Task: estimate the SevenNet-0 (machine-learned potential) result for Zr4RuCu (P4/mmm, tetragonal) (remark: without LO-TO splitting).
Answer: highest optical phonon frequency at Γ 144 cm-1

Q: What does rVV10 give for Ir2SeSF2 (Pm)?
A: The volume per atom is 17.1 Å³ per atom.

Task: estimate the MACE-MPA-0 (machine-learned potential) result for VAu4 (I4/mmm, tetragonal) (+3% biaxial (001) strain at constant perpendicular cell length) (remark: without LO-TO splitting).
Answer: highest optical phonon frequency at Γ 174 cm-1

Task: estimate the r2SCAN meta-GGA result for Ba2BN2Br (R-3m, rhombohedral).
Answer: heat of formation -1.66 eV atom⁻¹

Q: What does r2SCAN meta-GGA give for hafnium disulfide (HfS2) (I4/m, tetragonal)?
A: The volume per atom is 26.3 Å³ per atom.

Q: What does DFT-LDA give for SnMgSe2 (P63mc) (+1.6% uniaxial strain along [1-100])?
A: The volume per atom is 26.9 Å³ per atom.

Q: What does r²SCAN+rVV10 give for Cu2CdTiS2Se2 (Fmm2, orthorhombic) (remark: doubtful)?
A: The reciprocal of the direction-averaged inverse hole effective mass is 0.948 mₑ.

Q: What does DFT (PBEsol) give for Cu2GaZn3 (P-4m2, tetragonal) (lattice fixed to that of Cu2GaAl3)?
A: The ρph(300 K) in the ab plane is 6.438 micro-ohm cm, the phonon contribution to the c-axis resistivity at 300 K is 6.995 micro-ohm cm, the λep is 0.489 and the electronic mean free path ℓ at 300 K is 11.89 nm.

Q: What does MACE-MPA-0 (machine-learned potential) give for A15 Ta3Au (+1% biaxial (001) strain at constant perpendicular cell length)?
A: The energy difference ΔE with respect to the unstrained lattice is 3.987 meV/atom and the average of the two in-plane principal stresses (tension taken as positive) is 3.646 GPa.

Q: What does SevenNet-0 (machine-learned potential) give for CsRhF6 (R-3)?
A: The heat of formation is -1.85 eV atom⁻¹.

Task: estimate the r2SCAN meta-GGA result for La3P2 (C2/m).
Answer: electronic DOS in a window of about ±0.4 eV centered on the Fermi energy 0.754 states/eV per atom

Task: estimate the DFT (PBEsol) result for Fr6H2BrCl3 (Cm, monoclinic) ((100) biaxial strain, ε = -3%).
Answer: energy difference ΔE with respect to the unstrained lattice 3.511 meV/atom and average of the two in-plane principal stresses (tension taken as positive) -0.468 GPa

Q: What does MACE-MPA-0 (machine-learned potential) give for MgAlIn2 (I-4m2) (+3% biaxial strain in the (001) plane, other dimensions held) (remark: without LO-TO splitting)?
A: The highest optical phonon frequency at Γ is 163 cm-1.

Q: What does r2SCAN meta-GGA give for Ta6PtSn (Pm-3) (remark: doubtful: the average over energy may be far from the value at the Fermi level itself, and can even change the other way)?
A: The electronic DOS in a window of about ±0.2 eV centered on the Fermi energy is 1.306 states/eV per atom.

Task: estimate the QSGW result for LiGeNO (Pmmn).
Answer: calculated minimum direct energy gap 4.433 eV

Q: What does r2SCAN meta-GGA give for MnFeCo2Ni8 (Fmm2)?
A: The magnetic moment is 1.31 μB/atom.

Q: What does HSE06 hybrid DFT give for SrMg2Sn2 (I4/mmm, tetragonal)?
A: The electronic DOS in a window of about ±0.2 eV centered on the Fermi energy is 0.241 states/eV per atom, the G_VRH is 23.53 GPa, the isotropic Young's modulus in the Voigt–Reuss–Hill (VRH) scheme is 59.45 GPa, the stiffness matrix element C11 is 83.02 GPa, the stiffness matrix element C12 is 14.01 GPa and the stiffness matrix element C13 is 24.78 GPa.

Q: What does r2SCAN meta-GGA give for GaPOTeSe2 (P1, triclinic)?
A: The reciprocal of the direction-averaged inverse hole effective mass is 1.054 mₑ.

Q: What does TASK give for Mg2CuInSe4 (I-42m, tetragonal)?
A: The electron effective mass is 0.23 mₑ.

Task: estimate the r2SCAN meta-GGA result for BaSrCu3O5 (Amm2) (-2% biaxial strain in the (001) plane).
Answer: electronic DOS in a window of about ±0.2 eV centered on the Fermi energy 0.313 states/eV per atom, energy difference ΔE with respect to the unstrained lattice 5.610 meV/atom and average of the two in-plane principal stresses (tension taken as positive) -3.105 GPa

Task: estimate the AM05 result for ScZnIn2 (P4/mmm, tetragonal).
Answer: volume per atom 19.8 Å³ per atom

Task: estimate the r²SCAN+D4 result for CsSrBiBr6 (P312) (-1.6% biaxial strain in the (11-20) plane).
Answer: average electronic part of the relative permittivity 2.926 and long-wavelength refractive index n∞ averaged over polarisation directions 1.710

Q: What does HSE06 hybrid DFT give for MnCo4Al2In (Pmmm) (remark: doubtful)?
A: The heat of formation is -0.21 eV atom⁻¹.

Task: estimate the HSE06 hybrid DFT result for zinc blende copper(I) bromide (under 0.5 GPa).
Answer: volume per atom 23.4 Å³ per atom
As measured, CuBr (F-43m) at ambient pressure has a volume of 23.03 Å³/atom (diffraction).

Task: estimate the HLE16 result for 2H-YCuO2 (P63/mmc).
Answer: calculated band gap 3.70 eV
Experiment gives YCuO2 (phase not stated) an optical gap of 3.5 eV.

Task: estimate the evGW0@PBEsol result for RbKO (P42/mmc, tetragonal).
Answer: calculated minimum direct energy gap 3.102 eV

Q: What does r²SCAN+SOC give for Mo4CoP (I422, tetragonal)?
A: The volume per atom is 13.8 Å³ per atom.

Q: What does SCAN+rVV10 give for BeCd2Zn2Te5 (Imm2) (remark: doubtful: it includes the strain energy of another functional's geometry)?
A: The heat of formation is -0.41 eV atom⁻¹.

Task: estimate the PET-OMAD-S+D3(BJ) (machine-learned potential) result for W3MoS3Se5 (P3m1, trigonal) ((0001) biaxial strain, ε = -1%).
Answer: volume per atom 17.6 Å³ per atom

Q: What does optB88-vdW give for Ga4Al3NP6 (R3m, rhombohedral)?
A: The calculated band gap is 0.52 eV.

Task: estimate the DFT (PBEsol) result for KHI2 (I4/mcm, tetragonal) ((001) biaxial strain, ε = +3%).
Answer: calculated minimum direct energy gap 3.728 eV

Task: estimate the r²SCAN+rVV10 result for MnFe7 (Fm-3m, cubic) (lattice fixed to that of MnNi7).
Answer: electronic DOS in a window of about ±0.2 eV centered on the Fermi energy 0.744 states/eV per atom, spin polarization near EF -61.40 % and maximum local spin moment 3.163 μ_B